First-principles data

Within r2SCAN, Pd3Hf3Sb4 (I-43d, #220) is found to have a net spin moment of 0.00 μB/atom.
MgHf3C2N2 (R-3m) was studied in r2SCAN, where its enthalpy of formation equals -1.34 eV atom⁻¹.
SnAgF6 (P-1, #2) was studied in r2SCAN, where its volume per atom equals 14.5 Å³ per atom. Experiment gives it a volume of 14.73 Å³/atom (diffraction).
Within r2SCAN, the (110) surface of Ba3GaO (Pm-3m) is found to have a surface energy γ of 0.43 J m⁻².
B20-type manganese monogermanide was studied in r2SCAN, where its calculated band-gap energy equals 0.00 eV. Measurements on MnGe (P213) find a band gap of 0 eV (a metal, no gap).
Within r2SCAN, Li4MgZr3N6 (Cm) is found to have a K_0 of 148 GPa.
Within r²SCAN+rVV10, TlSbSi2Se6 (C2/c) is found to have a calculated density of 4.60 g/cm^3, an energy relative to competing phases of 69 meV per atom and a cohesion energy of 3.49 eV atom⁻¹.
Within r²SCAN+rVV10, Mg4PoSe3 (Pmn21) is found to have a calculated density of 3.98 g/cm^3, an energy relative to competing phases of 29 meV per atom and a cohesion energy of 3.49 eV atom⁻¹.
Within r²SCAN+DMFT at 600 K with a fixed double counting, paramagnetic, Co3GaGe2 (P6/mmm) (double counting: fixed, kelvin: 600) is found to have an energy gap from paramagnetic DMFT of 0.0 eV.
HZO (P-4m2, #115) was studied in HSE06, where its calculated E_g (direct) equals 6.03 eV and its calculated SOC-corrected band gap equals 5.95 eV.
Within RPBE, the (001) surface of WReGa (P4/nmm) (slab: large) is found to have a RPBE adsorption energy of H of -0.40 eV, a RPBE adsorption energy of Cl of -1.32 eV and a ΔE_H* − ΔE_Cl* (RPBE) of 0.91 eV.
MnHgTeO6 (P-31c, #163) was studied in r2SCAN, where its volume per atom equals 12.3 Å³ per atom.
Ca4H8N2 (Pmc21, #26) was studied in r2SCAN, where its net spin moment equals 0.00 μB/atom.
delta-V2LiO5 (Cmcm, #63) was studied in r2SCAN, where its maximum local magnetic moment equals 0.35 μB, its net magnetization equals 0.00 T and its energy advantage of parallel spin alignment over the best alternative arrangement equals -13 meV per magnetic atom.
Within r2SCAN, Ir4ZnAl3 (Pmmm) is found to have a net spin moment of 0.00 μB/atom.
Within r2SCAN, the (10-12) facet of MgPbTeO6 (P-31c, #163) is found to have an anion-site hydrogen adsorption energy ΔE_ads of -2.40 eV.
Within r2SCAN, Ni2LiSi (Fm-3m, #225) is found to have a shear modulus G of 68.9 GPa and a modulus of elasticity in tension of 182 GPa.
K2LiV5O14·5H2O (P-1, #2) was studied in r2SCAN, where its enthalpy of formation equals -1.93 eV atom⁻¹.
Within r2SCAN, Ti3TaN4 (I4/mmm) is found to have an enthalpy of formation of -1.74 eV atom⁻¹.
Within r2SCAN, Nb32FeBa3O56 (P1, #1) is found to have a volume per atom of 12.5 Å³ per atom.
Pm31CdN31S (Cm) was studied in HSEsol, where its volume per atom equals 16.3 Å³ per atom.
Within r²SCAN+rVV10, the (122) facet of In10CuRh8Li (P4/m, #83) is found to have a surface energy γ of 1.30 J m⁻².
Within r2SCAN, half-Heusler MgLiSb is found to have a volume per atom of 24.3 Å³ per atom.
Within HSE06, Li2SrCu2N2 (P4/mbm) is found to have a calculated E_g (direct) of 0.49 eV.
vanadium dioxide (I4/m, #87) was studied in r2SCAN, where its calculated density equals 3.83 g/cm^3, its energy relative to competing phases equals 79 meV per atom and its cohesion energy equals 6.01 eV atom⁻¹. When VO2 (P21/c) is measured, the density is 4.65 g/cm³. When VO2 (P21/c) is measured, the cohesive energy is 5.96 eV per atom (heats of formation).
The (107) facet of Al4MgSiAs6 (I-42d, #122) was studied in r2SCAN, where its surface energy γ equals 0.87 J m⁻².
Within r2SCAN, Os2Ti5O2 (P4/mmm, #123) is found to have a maximum local magnetic moment of 0.64 μB, a net magnetization of 0.00 T, a magnitude of the spin polarization at the Fermi level of 0.00 % and an energy advantage of parallel spin alignment over the best alternative arrangement of -29 meV per magnetic atom.
The (01-13) facet of Mg2Sr3Li4Sb2S4 (P-3m1, #164) was studied in r²SCAN+rVV10, where its valence band maximum below the vacuum level equals 3.41 eV.
The (001) facet of Hf3H2Te2 (I41/acd, #142) was studied in r2SCAN, where its surface energy γ equals 0.08 J m⁻².
The (21-31) facet of WCuLiO4 (R-3, #148) (on: cation) was studied in r²SCAN+U, where its energy of adsorption of CO at a metal or metalloid ion site equals -0.33 eV, its energy of adsorption of H2O at a metal or metalloid ion site equals -0.87 eV and its cation-site adsorption energy of CO relative to that of H2O equals 0.54 eV.
Within r2SCAN, FeTi2Si2 (C2/m, #12) is found to have a K_0 of 149 GPa.
Pt3Te8 (P-3m1, #164) was studied in r2SCAN, where its net spin moment equals 0.00 μB/atom.